Simulation summary

Compound; Space group; System; Method; Remark; Result; measured
rhombohedral CNH6F; R3m; +1% biaxial strain in the (0001) plane; HSE06+D3; -; volume 8.2 Å³ per atom; -
IrPdO4; Cmmm; +2.25% biaxial strain in the (001) plane, other dimensions held; PBEsol; doubtful; lowest optical phonon at the zone centre (negative if imaginary) -87.53 cm⁻¹; -
tetragonal Y2VAsO8; I-4m2; -; PBEsol; -; "shear modulus (Hill average) 53.80 GPa; Young's modulus (Hill average) 142.7 GPa; elastic constant C11 242.7 GPa; elastic constant C12 45.28 GPa; elastic constant C13 89.93 GPa"; -
hexagonal ZrO; P-62m; on the lattice of TiO; r2SCAN+SOC; -; density of states within about 0.2 eV of the Fermi level 0.041 states/eV per atom; -
monoclinic Ti2RuMoC4; P2/m; -; PBEsol; -; bulk modulus 314 GPa; -
orthorhombic Pt2PdAl; Fmmm; -; LAK; -; density of states within about 0.2 eV of the Fermi level 0.506 states/eV per atom; -
tetragonal AlB2N3; I-4m2; +2.25% biaxial strain in the (110) plane; LDA; -; computed band gap 2.80 eV; -
tetragonal KTlH2F4; I422; -; PET-MAD-S 1.6 (machine-learned potential); -; volume 14.4 Å³ per atom; -
trigonal Cd6S5Te; P3m1; -; r2SCAN; -; volume 26.9 Å³ per atom; -
hexagonal La2O3; -; -; LDA; -; "lowest optical phonon at the zone centre (negative if imaginary) 108.1 cm⁻¹; mean electronic relative permittivity 4.901; long-wavelength refractive index (mean over directions) 2.214; birefringence (extraordinary less ordinary index) -0.009"; electronic permittivity = 4 (from refractive index squared), refractive index = 2.03 (at 589 nm, only one index listed)
orthorhombic K2AuBr2Cl2; Cmmm; -; MS-PBEl; doubtful: a missing or small moment may come from starting with too little spin, or none; density of states within about 0.4 eV of the Fermi level 0.352 states/eV per atom; -
trigonal Hf2Sn2PtS10; P-3m1; -; rVV10; without LO-TO splitting; highest zone-center phonon 343 cm⁻¹; -
CrSi2; P4/mmm; -; HSE06; not the ground state; bulk modulus 154 GPa; CrSi2 (P6222): bulk modulus = 172 GPa (single crystal)
γ′-GaSe; -; -; HSEsol; -; computed band gap 1.63 eV; GaSe (ε): band gap = 2.0 eV (298 K, direct)
trigonal TiRhZn; P-3m1; -; MACE-MPA-0 (machine-learned potential); -; "shear modulus (Hill average) 38.52 GPa; Young's modulus (Hill average) 106.7 GPa; elastic constant C11 253.8 GPa; elastic constant C12 113.3 GPa; elastic constant C13 107.9 GPa; elastic constant C33 225.4 GPa"; -
rhombohedral NaCd2InBr6; R3; -; r2SCAN; -; "hole mass (harmonic mean over directions) 2.166 m_e; highest zone-centre vibration of the computed cell 170.3 cm⁻¹"; -